DFT results

InGeTe₃ (space group R-3, #148), temperature: 300; r²SCAN+rVV10; lattice contribution to the thermal conductivity at 300 K, maximized over direction (Boltzmann equation, r2SCAN functional) 2.31 W m⁻¹ K⁻¹; average lattice thermal conductivity κ_L at 300 K without isotope scattering (Boltzmann transport equation, r2SCAN) 1.80 W m⁻¹ K⁻¹; 4ph scattering rate Γ_4ph normalised by the total rate for heat-carrying modes at 300 K (BTE with r2SCAN force constants) 6.3 %; phonon MFP at 50% of cumulative κ_L at 300 K from the Boltzmann transport equation with r2SCAN 38.0 nm; r2SCAN phonon thermal conductivity in the a direction at 300 K from Boltzmann transport theory 2.31 W m⁻¹ K⁻¹; component of the lattice thermal conductivity tensor along b at 300 K (DFT-r2SCAN, BTE) 2.31 W m⁻¹ K⁻¹; vs measured: thermal conductivity 1.083 W/(m K) (polycrystal, 300 K, less the electrons' part, total conductivity less the Wiedemann-Franz electronic part)
AgCdGaTe₃ (space group C222₁, #20), temperature: 300; DFT-r2SCAN; lattice contribution to the thermal conductivity at 300 K, maximized over direction (Boltzmann equation, r2SCAN functional) 2.01 W m⁻¹ K⁻¹; average lattice thermal conductivity κ_L at 300 K without isotope scattering (Boltzmann transport equation, r2SCAN) 1.80 W m⁻¹ K⁻¹; 4ph scattering rate Γ_4ph normalised by the total rate for heat-carrying modes at 300 K (BTE with r2SCAN force constants) 20.9 %; phonon MFP at 50% of cumulative κ_L at 300 K from the Boltzmann transport equation with r2SCAN 91.7 nm; r2SCAN phonon thermal conductivity in the a direction at 300 K from Boltzmann transport theory 1.55 W m⁻¹ K⁻¹; component of the lattice thermal conductivity tensor along b at 300 K (DFT-r2SCAN, BTE) 1.82 W m⁻¹ K⁻¹
CuTaO₃ (space group C2/m, #12); DFT-r2SCAN; lattice contribution to the thermal conductivity at 300 K, maximized over direction (Boltzmann equation, r2SCAN functional) 5.03 W m⁻¹ K⁻¹
TiS₃ (space group P2₁/m, #11); r²SCAN+rVV10; lattice contribution to the thermal conductivity at 300 K, maximized over direction (Boltzmann equation, r2SCAN functional) 15.96 W m⁻¹ K⁻¹
Ta₃O₇F (space group Cmm2, #35), temperature: 300; DFT-r2SCAN; lattice contribution to the thermal conductivity at 300 K, maximized over direction (Boltzmann equation, r2SCAN functional) 12.73 W m⁻¹ K⁻¹; average lattice thermal conductivity κ_L at 300 K without isotope scattering (Boltzmann transport equation, r2SCAN) 8.09 W m⁻¹ K⁻¹; 4ph scattering rate Γ_4ph normalised by the total rate for heat-carrying modes at 300 K (BTE with r2SCAN force constants) 16.5 %; phonon MFP at 50% of cumulative κ_L at 300 K from the Boltzmann transport equation with r2SCAN 13.7 nm; r2SCAN phonon thermal conductivity in the a direction at 300 K from Boltzmann transport theory 5.79 W m⁻¹ K⁻¹; component of the lattice thermal conductivity tensor along b at 300 K (DFT-r2SCAN, BTE) 5.73 W m⁻¹ K⁻¹
Ba₃P₁₄ (space group P2₁/c, #14); DFT-r2SCAN; lattice contribution to the thermal conductivity at 300 K, maximized over direction (Boltzmann equation, r2SCAN functional) 0.85 W m⁻¹ K⁻¹
chalcopyrite CuAlTe₂; DFT-r2SCAN; lattice contribution to the thermal conductivity at 300 K, maximized over direction (Boltzmann equation, r2SCAN functional) 9.80 W m⁻¹ K⁻¹; κ_L(isotopically pure)/κ_L(natural) − 1 (r2SCAN, 300 K) 2.36 %
Bi₃Mo₂SbO₁₂ (space group P1, #1); DFT-r2SCAN; lattice contribution to the thermal conductivity at 300 K, maximized over direction (Boltzmann equation, r2SCAN functional) 1.76 W m⁻¹ K⁻¹